DFT results

Calculations on Pt2SSeTe2 in Pm ((001) in-plane biaxial strain of +2%) with r2SCAN+rVV10 yield a volume per atom of 23 A^3/atom.
With PET-OMat-S (machine-learned potential), we obtain for NbWRu2O8 in P2/m (remark: doubtful: it relaxed to a cell whose proportions differ from the given one's by over 8%) a volume per atom of 11 A^3/atom.
With PET-OMat-S (machine-learned potential), we obtain for Ta2O5 in Pmm2 (-3.6% uniaxial strain along [010]) a volume per atom of 13 A^3/atom. In the lab, unstrained Ta2O5 (Pmmm) shows a volume of 12.73 Å³/atom (diffraction).
With MACE-MPA-0 (machine-learned potential), we obtain for In3GaAl4O12 in R3 a volume per atom of 10 A^3/atom.
Calculations on CrFeB8 in C2/m with DFT (PBE) yield a volume per atom of 7 A^3/atom.
Calculations on CaCdCo4O8 in F-43m with DFT (PBE) yield a volume per atom of 11 A^3/atom.
Calculations on GeSnSTe in P4/mmm (at 4 GPa) with PET-OMat-S (machine-learned potential) yield a volume per atom of 25 A^3/atom.
Calculations on MgZn3Se4 in Pm with DFT (PBEsol) yield a volume per atom of 23 A^3/atom.
With PET-MAD-S 1.6 (machine-learned potential), we obtain for ZrC (zirconium monocarbide) in P63mc ((0001) in-plane biaxial strain of -3%) a volume per atom of 16 A^3/atom. In experiments on unstrained ZrC (Fm-3m), the volume is 12.98 Å³/atom (298 K, diffraction).
Calculations on Pd3TeSe5 in P3m1 with DFT-LDA yield a volume per atom of 20 A^3/atom.
With DFT (PBEsol), we obtain for WMoN2 in P3m1 ((10-10) in-plane biaxial strain of -0.5%) a volume per atom of 10 A^3/atom.
With DFT (PBEsol), we obtain for FeTaO2Se2 in P2/m (uniaxially strained by -1.5% along [001]) a volume per atom of 16 A^3/atom.